Crystal & Symmetry & System & Functional & Remark & Result & expt. \\
\hline
monoclinic K$_2$Sn$_2$O$_5$ (potassium tin oxide) & C2/m, #12 & - & HSE06 & - & computed smallest direct gap 2.941 eV; median energy of the optical transitions 10.22 eV & - \\
ZrB12 & Fm-3m & +2.4% biaxial strain in the (111) plane, other dimensions held & r2SCAN & without LO-TO splitting & highest zone-center phonon frequency 1044 cm⁻¹ & unstrained ZrB12 (Fm-3m): highest zone-centre phonon 1090 cm⁻¹ (single crystal, polarised Raman scattering) \\
orthorhombic LaSmRh$_4$Si$_4$ (lanthanum samarium rhodium silicide) & Cmmm, #65 & (010)-plane biaxial strain: +0.5% & HSE06 & - & computed band gap 0.0 eV & - \\
tetragonal CHf$_2$N & P4/mmm, #123 & - & r2SCAN-L & - & density of states within about 0.4 eV of the Fermi level 0.208 states/eV per atom; energy relative to the Pmm2 order 0.096 meV/atom & - \\